{"formula": "LiMgVO4", "sg": "Cmcm", "xc": "PBE+U", "static dielectric constant": 9.8, "experimental value": "static permittivity = 9.1 (microwave dielectric measurement)"}
{"formula": "KV2O4(IO3)3", "sg": "Ima2", "xc": "optB88-vdW", "volume [Å³/atom]": 14.9, "experimental value": "volume = 15.30 Å³/atom (293 K, diffraction)"}
{"formula": "Na2In2GeSe6", "sg": "Cc", "xc": "r2SCAN+D4", "lattice constant a [Å]": 12.830, "lattice constant b [Å]": 8.092, "lattice constant c [Å]": 12.846, "cell angle β [degrees]": 108.74}
{"formula": "melilite-type dicalcium magnesium disilicate", "xc": "r2SCAN+rVV10", "lattice constant a [Å]": 7.796, "lattice constant c [Å]": 4.963, "experimental value": "a = 7.843, c = 5.01 Å (melilite, 298 K, X-ray diffraction)"}
{"formula": "Ba2V4Te3O18", "sg": "C2/c", "xc": "r2SCAN+rVV10, corrected for spin-orbit coupling", "formation energy [eV/atom]": -2.29}
{"formula": "dicobalt boride", "sg": "I4/mcm", "xc": "vdW-DF2", "volume [Å³/atom]": 9.2, "experimental value": "volume = 8.85 Å³/atom (diffraction)"}
{"formula": "jadarite (NaLiHSiB3O8)", "xc": "BLYP", "bulk modulus [GPa]": 51}
{"formula": "B2 IrAl", "sg": "Pm-3m", "xc": "r²SCAN", "lattice constant a [Å]": 2.993, "experimental value": "a = 2.983 Å (CsCl type)"}
{"formula": "manganese iodide", "sg": "P-3m1", "xc": "r2SCAN0", "lattice constant a [Å]": 4.171, "lattice constant c [Å]": 7.138, "experimental value": "a = 4.16, c = 6.82 Å (CdI2 type)"}
{"formula": "ulexite (NaCaB5O6(OH)6·5H2O)", "xc": "r2SCAN0", "calculated least direct gap [eV]": 8.18}
{"formula": "filled skutterudite CeOs4P12", "xc": "PBE0", "bulk modulus [GPa]": 201, "experimental value": "bulk modulus = 150 GPa (filled skutterudite, LaFe4P12 type, x-ray diffraction)"}
{"formula": "R-phase bismuth ferrite", "xc": "B3LYP", "spin moment of Fe [μB]": 3.85, "experimental value": "ordered moment = 3.7 μB (perovskite, for Fe, neutron diffraction)"}
{"formula": "Ru2VSi", "sg": "Fm-3m", "xc": "AM05", "lattice constant a [Å]": 5.860}
{"formula": "InSb2S4Cl", "sg": "C2/m", "xc": "r2SCAN+D3", "formation energy [eV/atom]": -0.62}
{"formula": "L12-ordered Fe3Pt", "xc": "LDA", "remark": "in its own antiferromagnetic order", "net magnetic moment [μB/atom]": 0.00, "experimental value": "saturation moment per atom = 2.2 μB (Cu3Au (L1_2) type, ordered, extrapolated to 0 K, magnetization)"}
{"formula": "geversite (platinum diantimonide)", "xc": "HSE06", "lattice constant a [Å]": 6.456, "experimental value": "a = 6.43 Å (cubic)"}
{"formula": "CZTS", "sg": "I-4", "case": "at the r²SCAN equilibrium geometry", "xc": "B3LYP", "calculated least direct gap [eV]": 1.57}
{"formula": "manganese metasilicate clinopyroxene", "xc": "r2SCANh", "lattice constant a [Å]": 9.548, "lattice constant b [Å]": 9.232, "lattice constant c [Å]": 5.322, "cell angle β [degrees]": 102.51}
{"formula": "layered LCO", "xc": "BLYP", "remark": "the highest polar mode's", "TO phonon at Γ [cm⁻¹]": 521}
{"formula": "tetragonal CsAuBr3 perovskite", "sg": "I4/mmm", "xc": "PBEsol", "formation energy [eV/atom]": -0.89}
{"formula": "calcite-type VBO3", "sg": "R-3c", "xc": "HSEsol", "formation energy [eV/atom]": -2.73}
{"formula": "BaV6O11", "sg": "P6_3/mmc", "xc": "PBE+D3", "isotropic shear modulus [GPa]": 88.0, "isotropic Young's modulus [GPa]": 228, "isotropic Poisson's ratio": 0.295}
{"formula": "rubidium iron molybdate", "sg": "P-3m1", "xc": "r2SCAN+U", "lattice constant a [Å]": 5.708, "lattice constant c [Å]": 7.472, "experimental value": "a = 5.69, c = 7.48 Å"}
{"formula": "europium(II,III) sulfide", "sg": "I-43d", "xc": "r2SCAN+D4", "net magnetic moment [μB/atom]": 2.71}
{"formula": "neodymium hexaboride", "sg": "Pm-3m", "xc": "vdW-DF-cx", "bulk modulus [GPa]": 177, "experimental value": "bulk modulus = 205 GPa (single crystal, 200 K, ultrasonic)"}
{"formula": "spinel cadmium indate", "xc": "r2SCAN0", "lattice constant a [Å]": 9.131, "experimental value": "a = 9.166 Å (spinel, powder)"}
{"formula": "antimony selenoiodide", "sg": "Pnma", "xc": "SCAN", "calculated band gap [eV]": 1.53, "experimental value": "band gap = 1.66 eV (indirect)"}
{"formula": "Hg3Se2Br2", "sg": "C2/m", "xc": "r²SCAN", "calculated least direct gap [eV]": 1.89, "experimental value": "band gap = 2.22 eV (direct)"}
{"formula": "zircon gadolinium vanadate", "xc": "PBE+D3", "lattice constant a [Å]": 7.217, "lattice constant c [Å]": 6.348, "experimental value": "a = 7.223, c = 6.374 Å (293 K, diffraction)"}
{"formula": "rock-salt ytterbium telluride", "xc": "r2SCAN-L", "formation energy [eV/atom]": -1.72}
{"formula": "ottemannite tin sesquisulfide", "xc": "r²SCAN", "volume [Å³/atom]": 24.9, "experimental value": "volume = 23.28 Å³/atom (diffraction)"}
{"formula": "molybdenum sesquisulfide", "sg": "P2_1/m", "xc": "revPBE+D3", "net magnetic moment [μB/atom]": 0.00}